MACE-MPA-0 (machine-learned potential) gives tetragonal TiCr<sub>2</sub>Ag<sub>9</sub> in P4/mmm, #123 (on the lattice of TiCr2Pt9) a bulk elastic modulus of 205 GPa.
DFT-r2SCAN predicts that trigonal Ba<sub>3</sub>MgTa<sub>2</sub>O<sub>9</sub> in P-3m1, #164 has a calculated minimum direct band gap of 4.066 eV.
DFT-r2SCAN gives Cu2CdHfSe4 in I-42m (+1% uniaxial strain along [001], other dimensions held) an E<sub>strain</sub> of 0.523 meV atom⁻¹ and a σ<sub>uniaxial</sub> (tensile > 0) of 0.774 GPa.
DFT-PBEsol predicts that tetragonal TiNi<sub>2</sub>Pt in P4/mmm, #123 (+3% biaxial strain in the (001) plane, other dimensions held) (remark: doubtful: the average over energy may be far from the value at the Fermi level itself, and can even change the other way) has a near-Fermi-level density of states (DOS, window half-width ≈ 0.2 eV) of 0.509 states/eV per atom.
HISS predicts that Be8ZrTa3 in Fmmm has a near-Fermi-level density of states (DOS, window half-width ≈ 0.4 eV) of 0.253 states/eV per atom.
rMGGAC gives monoclinic C<sub>2</sub>H<sub>6</sub>Zn in P2<sub>1</sub>/c, #14 (at 2 GPa) (remark: doubtful) a harmonic mean of the directional hole effective masses of 1.942 m0.
DD-RSH-CAM gives hexagonal Xe in P6<sub>3</sub>/mmc, #194 (at 8 GPa) a calculated minimum direct band gap of 9.444 eV. Measurements on Xe (Fm-3m) at ambient pressure find a band gap of 9.3 eV (exciton series limit in absorption and reflection).
DFT-r2SCAN gives BaSrZrTaO6 in P4/nmm (+0.75% shear strain between [001] and [110]) (remark: doubtful: the cell may not be fully relaxed) a shortest Ba nearest-neighbour distance of 2.909 angstrom.
PET-OMAD-S (machine-learned potential) gives tetragonal Ba<sub>2</sub>HfO<sub>4</sub> in I4/mmm, #139 an isotropic shear modulus μ (Hill approximation) of 59.78 GPa, an E<sub>VRH</sub> of 152.6 GPa, a c<sub>11</sub> of 232.5 GPa, a c<sub>12</sub> of 55.92 GPa, a c<sub>13</sub> of 65.50 GPa and a c<sub>33</sub> of 187.9 GPa.
DFT-r2SCAN gives Fe2O3 in Ia-3 a formation enthalpy of -1.5 eV per atom. In experiments on Fe2O3 (R-3c), the formation enthalpy is -824.2 kJ/mol, or -1.708 eV/atom.
DFT-r2SCAN gives CaFeOTe in P21/m (-2% biaxial strain in the (001) plane) a lattice parameter a of 4.009 angstrom, a b-axis lattice constant of 6.186 angstrom, a c lattice constant of 6.698 angstrom, a volumetric mass density of 5.019 g/cc, an average nearest-neighbor distance of 2.279 angstrom and a shortest Ca nearest-neighbour distance of 2.285 angstrom.
DFT-PBEsol predicts that monoclinic ordered Ba<sub>0.75</sub>Sr<sub>0.25</sub>CuO<sub>2</sub> in Cm, #8 has a volume per atom of 16 Å^3/atom.
DFT (LDA) predicts that monoclinic KZnSbBr<sub>2</sub>Cl<sub>4</sub> in C2, #5 has an average electron effective mass of 1.04 m0.
DFT-r2SCAN gives Zr3Ti3N in P1 (at 3 GPa) a first-shell Zr bond distance (max.) of 2.246 angstrom and a volumetric strain of -2.367 %.
HSEsol gives trigonal Y<sub>3</sub>Zn<sub>2</sub>Ga in P-3m1, #164 (+0.8% biaxial strain in the (0001) plane) a volume per atom of 22 Å^3/atom.
PBEsol+D3 gives trigonal Mg<sub>2</sub>Al<sub>2</sub>S<sub>2</sub>Se<sub>3</sub> in P-3m1, #164 (remark: doubtful: it includes the strain energy of another functional's geometry) a formation enthalpy of -1.2 eV per atom.